DFT results

Task: estimate the PBEsol result for the neutral Hf vacancy (V_Hf) in a sheet of hafnium(IV) selenide (Hf-rich case, periodic cell with 36 atoms).
Answer: defect formation energy 7.3 eV

Q: What does PBEsol give for ordered Sn0.5Si0.5SSe (No. 1) (remark: doubtful)?
A: The mean electron mass is 0.34 electron masses.

Task: estimate the r²SCAN+D3(BJ) result for Al7SnSe6S2 (Cm) (far pair) (remark: doubtful: the reference from which the result counts may be unsound).
Answer: interaction energy of the pair (negative for attraction) -0.132 eV

Q: What does revPBE give for the (010) surface of CoNiAl2 (Pmc21) (9.8 Å film) (remark: doubtful: it includes the strain energy of another functional's geometry)?
A: The surface energy is 2.0 J/m².

Q: What does LDA give for a (001) slab of iron monoboride (No. 63) (film thickness 5.9 Å)?
A: The net moment is 0.7 μB per atom.

Task: estimate the PBEsol result for Na2MgSeS (No. 24).
Answer: bulk modulus 26 GPa

Task: estimate the r²SCAN+D3(BJ) result for lanthanum oxide iodide (No. 129).
Answer: lattice constant a 4.149 Å, lattice constant c 9.164 Å, density 5.932 g/cm³, mean distance to the nearest neighbour 2.753 Å and mean spacing of the layers 9.164 Å
In experiments on LaOI (P4/nmm), a = 4.144, c = 9.126 Å.

Task: estimate the PBE result for a (110) slab of cubic boron monoarsenide (film thickness 21.9 Å) (remark: doubtful: it includes the strain energy of another functional's geometry).
Answer: surface energy 1.5 J/m²